PBE+D3 run on demicheleite-(Cl) (BiSCl) [Pnma] finished: E_f = -0.76 eV per atom; vs experiment: formation enthalpy -208 kJ/mol (give or take 0.023, at 298 K, from decomposition pressures)